{"formula": "AlBAs2", "sg": "Pmm2, orthorhombic", "xc": "optB86b-vdW", "harmonic mean of the directional hole effective masses [m_0]": 0.468}
{"formula": "CdHgSe2", "sg": "P3m1", "case": "+1.2% uniaxial strain along [1-100]", "xc": "PBE", "strain averaged over the two transverse directions [%]": -0.428}
{"formula": "CaZn2", "sg": "P6/mmm", "xc": "r2SCAN", "mean density of states in a window of roughly ±0.2 eV centred on E_F [states/eV per atom]": 0.624, "avg. Fermi velocity v_F [10⁵ m/s]": 6.311}
{"formula": "ZrTi3O8", "sg": "Cmmm", "xc": "GFN1-xTB (tight binding)", "mean atomic volume [Å³ per atom]": 10}
{"formula": "Mn6Ag3O13", "sg": "C2/m, monoclinic", "xc": "PBE+U", "a-axis lattice constant [Å]": 14.51, "cell parameter along the b axis [Å]": 3.777, "cell length c [Å]": 9.496, "β angle of the conventional unit cell [deg]": 103.1}
{"formula": "Zn4Se3Te", "sg": "Cm, monoclinic", "xc": "PBE", "shortest Te–neighbor distance in the first coordination shell [Å]": 2.619, "largest Te–ligand distance in the first coordination shell [Å]": 2.652}
{"formula": "Mg2ZnO3", "sg": "P-3m1, trigonal", "case": "(11-20) in-plane biaxial strain of +1%, no out-of-plane cell relaxation", "xc": "PBEsol", "harmonic mean of the directional hole effective masses [m_0]": 1.060, "strain energy [meV per atom]": 2.134, "average in-plane stress (σ_xx + σ_yy)/2 (tensile > 0) [GPa]": 3.942}
{"formula": "rhombohedral Bi2Se3", "sg": "R-3m", "xc": "PBE+D3(BJ)", "mean atomic volume [Å³ per atom]": 28, "expt.": "volume = 28.38 Å³/atom (diffraction)"}